Simulation summary

| Compound | Symmetry | System | Functional | Result | experiment |
|---|---|---|---|---|---|
| orthorhombic Zn4Te2SSe | No. 38 | under an applied pressure of 2 GPa | DFT (PBEsol) | cell parameter a 4.057 Å; unit-cell edge length b 8.118 Å; lattice parameter c 11.40 Å; mass density 5.553 g/cm^3; mean nearest-neighbour (NN) spacing 2.419 Å; minimum first-shell coordination distance d_min of Te 2.555 Å | - |
| monoclinic Ti2HfMoC4 | No. 12 | +1.2% [010] uniaxial strain | DFT-LDA | cell volume per atom 10.4 Å^3/atom | - |
| orthorhombic ordered Si0.5Ge0.5 | No. 44 | - | PET-OMAD-S (machine-learned potential) | lowest optical-branch frequency at the BZ center (negative for an imaginary mode) 94.89 1/cm | - |
| cubic GaN | - | - | DFT (PBEsol) | cell volume per atom 11.4 Å^3/atom | GaN (P63mc): volume 11.52 Å³/atom (diffraction) |
| tetragonal ScBa2NbO6 | No. 123 | - | DFT (PBEsol) | cell parameter a 4.099 Å; lattice parameter c 8.273 Å; mass density 6.075 g/cm^3; mean nearest-neighbour (NN) spacing 2.167 Å | - |
| rhombohedral Cd2Zn3S3Se2 | No. 160 | - | r2SCAN meta-GGA | cell parameter a 4.018 Å; lattice parameter c 49.60 Å; mass density 4.849 g/cm^3; mean nearest-neighbour (NN) spacing 2.390 Å; minimum first-shell coordination distance d_min of Cd 2.514 Å; longest Cd bond length in the first coordination shell 2.643 Å | - |
| defect chalcopyrite ZnAl2Se4 | - | -3% [001] uniaxial strain | PET-OMat-S (machine-learned potential) | lowest optical-branch frequency at the BZ center (negative for an imaginary mode) 79.39 1/cm | - |
| tetragonal ordered AgCl0.5Br0.5 | No. 129 | - | HSE06@PBE | computed lowest direct bandgap 3.647 eV | - |
| ZrS2 | - | isolated sheet | DFT (PBE) | EA 5.27 eV | - |
| langasite-type Ba3Ga3Si2TaO14 | - | - | DFT (PBE) | electron effective mass m* 0.56 m₀ | - |
| NbW3S8 | Pmm2 | +2.4% uniaxial strain along [001] | r2SCAN+rVV10 | density of states within about 0.4 eV of the Fermi energy 0.213 states/eV per atom | - |
| tetragonal GeSc2Se2Te2 | No. 119 | - | r2SCAN meta-GGA | cell volume per atom 26.2 Å^3/atom | - |